First-principles data

Crystal  Space group  Theory  Result  experimental value
monoclinic AgMnFeO4  P2/c, no. 13  r2SCAN+U  net spin moment 0.0 μB/atom  -
CoRuAs4  P2/m  DFT-r2SCAN  atomic volume 16 Å³ per atom  -
orthorhombic (C2N2)(Cl2)  Immm, no. 71  r2SCAN+D4  atomic volume 23 Å³ per atom  (C2N2)(Cl2) (Pmmn): volume = 21.63 Å³/atom (diffraction)
orthorhombic LaFe2AsN  Cmcm, no. 63  DFT-r2SCAN  highest magnetic moment on any atom 2.60 μB; saturation magnetization 0.00 T; absolute DOS spin polarization at EF 0.0 %; ferromagnetic stabilization energy relative to the lowest competing magnetic order -99 meV per magnetic atom  ordered moment = 1.7 μB (for Fe, neutron powder diffraction at 300 K)